{"formula": "C2 Fe1 N2 S2", "sg": "P1̄, #2", "case": "biaxially strained by -1.6% in the (001) plane", "xc": "rVV10", "volume [Å³ per atom]": 15.3, "observed": "unstrained C2 Fe1 N2 S2 (C2/m): volume = 16.92 Å³/atom (10 K, diffraction)"}
{"formula": "C2 Mo1 Si1", "sg": "P4̄m2, #115", "xc": "SevenNet-0 (machine-learned potential)", "volume [Å³ per atom]": 11.6}
{"formula": "Se1 Te3 Ti1 W1", "sg": "P3m1, #156", "xc": "rev-vdW-DF2", "volume [Å³ per atom]": 25.1}
{"formula": "K1 O6 Te2", "sg": "Fd3̄m, #227", "xc": "MACE-MPA-0 (machine-learned potential)", "volume [Å³ per atom]": 16.1, "observed": "K1 O6 Te2 (C2/m): volume = 14.34 Å³/atom (diffraction)"}
{"formula": "Co1 Ge2 Ir1 Mn2", "sg": "P6̄m2, #187", "xc": "GGA-PBEsol", "volume [Å³ per atom]": 12.8}
{"formula": "ordered Hf₀.₂₅Ti₀.₇₅Si", "sg": "Pmmm, #47", "xc": "r²SCAN", "volume [Å³ per atom]": 15.1}
{"formula": "C2 Ge2 Si3 Zr1", "sg": "P3m1, #156", "case": "pressure: 15 GPa", "xc": "GGA-PBEsol", "volume [Å³ per atom]": 13.4}
{"formula": "HfZr3O8", "sg": "Cmmm", "xc": "GGA-PBE", "volume [Å³ per atom]": 13.0}
{"formula": "Sn2GeSi5", "sg": "Cmm2", "xc": "GFN1-xTB (tight binding)", "volume [Å³ per atom]": 23.6}
{"formula": "Al5 Ni2", "sg": "I4/mmm, #139", "case": "-1.2% strain applied along the [110] axis", "xc": "GGA-PBEsol", "volume [Å³ per atom]": 13.6}
{"formula": "In1 O7 Sc1 Si2", "sg": "C2, #5", "xc": "MACE-MPA-0 (machine-learned potential)", "volume [Å³ per atom]": 12.2}
{"formula": "Cd1 Cs2 I6 Pb1", "sg": "Fm3̄m, #225", "xc": "LDA", "volume [Å³ per atom]": 42.6}